compound & space group & case & method & remark & result & experiment \\
\hline
orthorhombic Zr$_3$TiO$_8$ & Amm2, orthorhombic & - & SevenNet-0 (machine-learned potential) & - & atomic volume 11.4 A^3/atom & - \\
tetragonal PbSiC$_2$ & P$\bar{4}$m2, tetragonal & - & PBEsol & - & effective mass of electrons 0.33 m0 & - \\
trigonal Na$_2$PdC$_2$ & P$\bar{3}$m1, trigonal & - & PBEsol & - & elastic stiffness coefficient c$_{33}$ 379.7 GPa; elastic stiffness coefficient c$_{44}$ 9.26 GPa; Poisson's ratio from the Hill-averaged bulk and shear moduli 0.306; v$_L$ (polycrystal) 4.876 km/s; polycrystalline transverse sound velocity 2.577 km/s; Debye temperature from elastic constants 327.8 K & - \\
cubic Mo (molybdenum) & Im$\bar{3}$m, cubic & - & rSCAN & - & elastic stiffness coefficient c$_{44}$ 102.4 GPa; Poisson's ratio from the Hill-averaged bulk and shear moduli 0.304; v$_L$ (polycrystal) 6.553 km/s; polycrystalline transverse sound velocity 3.478 km/s; Debye temperature from elastic constants 462.6 K & C44 = 108.9 GPa (bcc, 298 K), Poisson's ratio = 0.3, longitudinal speed of sound = 6250 m/s (298 K), transverse speed of sound = 3350 m/s (bcc), Debye temperature = 375 K (average value) \\
hexagonal LuCuSn & P6$_3$mc, hexagonal & (10$\bar{1}$0) biaxial strain, ε = -1.6% & PBE+rVV10L & - & N(E) within ~0.2 eV of E$_F$ 0.157 states/eV per atom & - \\
tetragonal Mg$_4$ZnO$_5$ & I4/m, tetragonal & (001) biaxial strain, ε = -1% & rigid-ion Morse (force field) & - & strain energy 2.042 meV atom⁻¹; average in-plane stress (tensile positive) -3.552 GPa & - \\
MoSe$_2$ (molybdenum(IV) selenide) & - & 2D slab & r2SCAN & - & ionization potential (IP) 5.57 eV & - \\
ScGe2SbTe5 & P3m1 & - & LDA & doubtful: it includes the strain energy of another functional's geometry & formation energy -0.39 eV atom⁻¹ & - \\
tetragonal InAl$_2$PAs$_2$ & I$\bar{4}$m2, tetragonal & at 0.5 GPa & r2SCAN & - & reciprocal of the direction-averaged inverse hole effective mass 0.247 m0 & - \\
B2 caesium auride & - & at 4 GPa & PBEsol & - & atomic volume 30.7 A^3/atom & CsAu (Pm-3m) at ambient pressure: volume = 38.60 Å³/atom (293 K, diffraction) \\
AgLuS2 & R-3m & - & WC & - & theoretical bandgap energy 1.86 eV & - \\
CrVO3 & R3c & -0.5% biaxial strain in the (0001) plane & PBEsol & - & theoretical bandgap energy 0.00 eV & - \\
monoclinic HfTiCr$_2$N$_4$ & P2/m, monoclinic & - & PBEsol & - & calculated density 8.536 g/cm3; average nearest-neighbor distance 2.084 Å; a-axis length 4.988 Å; b 3.054 Å; c-axis length 5.276 Å; angle β between the conventional lattice vectors a and c 110.7 degrees & - \\
monoclinic GeSi$_2$ & Cm, monoclinic & (001) biaxial strain, ε = -0.75% & PBEsol & - & a-axis length 20.24 Å; b 3.873 Å; c-axis length 6.777 Å; calculated density 3.430 g/cm3; average nearest-neighbor distance 2.365 Å; d$_{min}$(Ge–first shell) 2.383 Å & - \\
cubic hafnium(IV) oxide & - & - & LDA & - & Hill shear modulus 125.5 GPa; Hill-averaged Young's modulus 329.0 GPa; elastic stiffness coefficient c$_{11}$ 617.8 GPa; elastic stiffness coefficient c$_{12}$ 124.8 GPa; elastic stiffness coefficient c$_{44}$ 77.03 GPa & HfO2 (P21/c): shear modulus = 109.2 GPa (powder, sonic resonance at room temperature); HfO2 (phase not stated): Young's modulus = 220 GPa \\
MnNi3Cr8O16 & Pmm2 & - & PBE+U & - & largest local spin magnetic moment μ$_{spin}$ 4.560 Bohr magnetons & - \\